First-principles data

Calculations on a neutral Zn vacancy in B1 ZnO (32 atoms per supercell) with mBJ yield a cell spin magnetic moment of 2 μ_B and a largest local magnetic moment (spin contribution) of 0.174 μ_B.
With DFT-HSE06, we obtain for the (110) surface of Ru2TaTi3 in P4/mmm, no. 123 (film 4.3 angstroms in thickness) (remark: doubtful: it includes the strain energy of another functional's geometry) a γ_surf of 2.48 J/m2.
With BEEF-vdW, we obtain for a Pb-for-Si substitution in Cu4Nb5Si4 in I4/m, no. 87 (site fraction 1/12) (remark: doubtful: it includes the strain energy of another functional's geometry) a ΔE_sub of 3.57 eV.
Calculations on a neutral Pt vacancy in Al3NiPt2Hf3 in P31m, no. 157 (27-atom cell, chemical potentials of the pure elements) with AM05 (remark: doubtful: it includes the strain energy of another functional's geometry) yield a formation enthalpy of 3.74 eV.
Calculations on an As-for-N substitution in hexagonal Co3N (site fraction 1/6) with DFT-r2SCAN yield a density of states within about 0.4 eV of the Fermi energy of 0.866 states/eV per atom, a DOS spin polarization near EF of -48.47 %, a cell spin magnetic moment of 23.66 μ_B and a largest local magnetic moment (spin contribution) of 1.412 μ_B.
Measurements on undoped Nb2BaO6 (C2221) find a band gap of 3.84 eV (powder, diffuse reflectance). Calculations on the neutral Ba self-interstitial in Nb2BaO6 in C2/m, no. 12 (27 atoms per supercell) with AK13 yield a calculated max. energy gap near EF of 2.347 eV and a calculated energy gap between occupied and unoccupied states of 0.897 eV.
With DFT-r2SCAN, we obtain for the (110) surface of Ni2Ti3 in P4/mmm, no. 123 (film 8.4 angstroms in thickness) a γ_surf of 1.72 J/m2.
With DFT-r2SCAN, we obtain for a Mo-for-Al substitution in B20 AlPt (site fraction 1/16) a ΔE_sub of 3.32 eV.
Calculations on the (010) surface of ordered In0.4Al0.6As in Cm, no. 8 (film 6.2 angstroms in thickness) with DFT-PBEsol yield an EA of 4.90 eV.
With DFT-HSE06, we obtain for a (0001)-oriented film of LaBr3 (approximately 11 Å thick) a calculated Eg^dir of 4.586 eV.
Calculations on the (001) surface of RuY3Ba in Pmma, no. 51 (film 13.3 angstroms in thickness) with BLYP yield a calculated E_gap of 0.00 eV.
Calculations on the (010) surface of Ti4Fe2As3 in Amm2 (16.6 Å film) with DFT-PBEsol yield a γ_surf of 2.28 J/m2.
With DFT-PBEsol, we obtain for the (110) surface of Cu4As in I4/m (12.3 Å film) an E_vac − EF of 4.21 eV.
Calculations on a S-for-Se substitution in MnCu2AgSe4 in I-42m, no. 121 (25% S doping) with DFT-r2SCAN yield a density of states within about 0.4 eV of the Fermi energy of 0.509 states/eV per atom, a DOS spin polarization near EF of 46.98 %, a cell spin magnetic moment of 2.026 μ_B and a largest local magnetic moment (spin contribution) of 3.196 μ_B.
Calculations on the (110) surface of CoIrGe2 in Fm-3m, no. 225 (film 6.3 angstroms in thickness) with DFT-HSE06 yield a calculated E_gap of 0.00 eV.
Calculations on Bi substituting for Se (site 1 of 4) in 6R-TaSe2 in R3m (1 in 16) with SCAN+rVV10 yield a ΔE_sub of 1.77 eV.